First-principles data

| crystal | space group | case | functional | result | measured |
|---|---|---|---|---|---|
| Li2SnMoO6 | R-3 | -3% biaxial strain in the (0001) plane | LDA | atomic volume 9.8 Å³ per atom | - |
| fcc ruthenium | - | - | GGA-PBE | electronic DOS in a window of about ±0.2 eV centered on the Fermi energy 1.114 states/eV per atom; Fermi velocity averaged over the Fermi surface 6.676 10⁵ m/s; GH 191.9 GPa; polycrystalline Young's modulus (Hill) 476.9 GPa; C11 479.1 GPa; C12 223.2 GPa | Ru (P63/mmc): shear modulus = 172 GPa, Young's modulus = 414 GPa (static) |
| Ti7NiSi8 | #8 | biaxial ε∥ = -3%, (001) plane | SevenNet-l3i5 (machine-learned potential) | strain-induced change in total energy 16.75 meV atom⁻¹; mean in-plane stress (negative in compression) -6.130 GPa | - |
| eitelite Na2MgC2O6 | - | - | GGA-PBEsol | atomic volume 10.4 Å³ per atom | volume = 10.54 Å³/atom (diffraction) |
| CdHg2Te3 | #44 | biaxial ε∥ = -1%, (010) plane | GGA-PBEsol | longest Te bond length in the first coordination shell 2.815 Å; strain component in the direction normal to (010) 0.963 % | - |
| YCd4SbO4 | #123 | external pressure of 2.5 GPa | GGA-PBE | unit-cell parameter a 4.706 Å; lattice parameter c 8.082 Å; crystallographic density Dx 6.720 g cm⁻³; average distance from each atom to its closest neighbor 2.326 Å; smallest first-neighbour distance of antimony 2.941 Å; longest Sb bond length in the first coordination shell 2.941 Å | - |
| PtZrTaNbS8 | #10 | - | PBE+D3(BJ) | Pt-site bond length averaged over the 6 nearest neighbours 2.417 Å | - |
| HfPtSi | #62 | - | GGA-PBE | atomic volume 16.2 Å³ per atom | volume = 15.91 Å³/atom (diffraction) |
| Cs2Pb2Cl3Br3 | #115 | +3% biaxial strain parallel to (001), zero out-of-plane strain | GGA-PBEsol | electron band mass 0.27 m₀ | - |
| InCu7O4 | #12 | - | r²SCAN | lowest Γ-point phonon frequency excluding acoustic modes (imaginary reported as negative) 33.80 cm⁻¹ | - |
| Sc3BSn | #221 | +2% uniaxial strain parallel to [111] | GGA-PBEsol | strain-induced change in total energy 3.464 meV atom⁻¹; uniaxial stress σ (positive in tension) 2.965 GPa | - |
| Zn2SSe | #156 | - | GW (G0W0 from PBE) | calculated smallest valence-to-conduction band gap at the same k-point 2.434 eV | - |
| lead sulfide | #186 | - | vdW-DF2 | ΔHf -0.84 eV per atom | PbS (Fm-3m): formation enthalpy = -100.4 kJ/mol (298 K) |
| Ir2Ni6GeSi7 | Pm | +0.5% biaxial strain in the (001) plane | r²SCAN | longest Ir bond length in the first coordination shell 2.887 Å; strain component in the direction normal to (001) -0.512 % | - |
| WMoTe4 | - | nanosheet, ε_biax = +2% in plane | RPBE | conduction band minimum below the vacuum level 3.76 eV | - |
| Ba2TiSnO6 | #225 | external pressure of 9 GPa | r²SCAN | unit-cell parameter a 8.004 Å; crystallographic density Dx 6.960 g cm⁻³; average distance from each atom to its closest neighbor 2.139 Å; smallest first-neighbour distance of barium 2.830 Å; longest Ba bond length in the first coordination shell 2.830 Å; dilatation ΔV/V -4.661 % | - |
| Sn3Ge4SeTe6 | Cm | -3% biaxial strain in the (001) plane | PET-MAD-S 1.6 (machine-learned potential) | atomic volume 28.8 Å³ per atom | - |
| Hf3Ta2S6Se4 | #156 | biaxial ε∥ = +1.2%, (0001) plane | PBE+D3(BJ) | unit-cell parameter a 3.586 Å; lattice parameter c 29.26 Å; crystallographic density Dx 7.163 g cm⁻³; average distance from each atom to its closest neighbor 2.554 Å; smallest first-neighbour distance of sulfur 2.505 Å; longest S bond length in the first coordination shell 2.524 Å | - |
| Hf3ReS4Se4 | #156 | external pressure of 4 GPa | PBE+D3(BJ) | unit-cell parameter a 3.449 Å; lattice parameter c 23.33 Å; crystallographic density Dx 8.055 g cm⁻³; average distance from each atom to its closest neighbor 2.542 Å | - |
| Al2PSb | #156 | - | GGA-PBEsol | atomic volume 24.6 Å³ per atom | - |
| TaNbN2 | #187 | - | LDA | electronic DOS in a window of about ±0.2 eV centered on the Fermi energy 0.087 states/eV per atom | - |
| cubic cesium lead bromide | - | - | GGA-PBE | harmonic average of the effective mass of holes over crystal directions 0.180 m₀ | CsPbBr3 (Pnma): hole mass = 0.24 m_e (single crystal, angle-resolved photoelectron spectroscopy) |
| PbLaFe2O6 | #155 | - | revTPSS | magnetization M 0.66 μB per atom | - |
| potassium arsenide | #194 | fixed K3P cell | GGA-PBEsol | GH 8.49 GPa; polycrystalline Young's modulus (Hill) 22.09 GPa; C11 33.26 GPa; C12 16.65 GPa; C13 6.72 GPa | - |